crystal & symmetry & functional & volume [Å³/atom] & experiment \\
\hline
NdRhCl & R-3m, no. 166 & rev-vdW-DF2 & 25 & - \\
SrAu3In3 & Pmmn, no. 59 & r2SCAN meta-GGA & 23 & - \\
CoSb2-type IrN2 & - & r2SCAN meta-GGA & 9 & - \\
KZnP & P63/mmc, no. 194 & r2SCAN+rVV10 & 24 & volume = 24.48 Å³/atom (diffraction) \\
Y2NiAlGe5 & Amm2, no. 38 & r2SCAN meta-GGA & 19 & - \\
MnPS3 & C2/m, no. 12 & r2SCAN+rVV10 & 20 & - \\
UNi2Ge2 & I4/mmm & r2SCAN+rVV10 & 16 & volume = 15.96 Å³/atom (diffraction) \\
CaFe2O4 & Cmcm, no. 63 & r2SCAN+U & 11 & - \\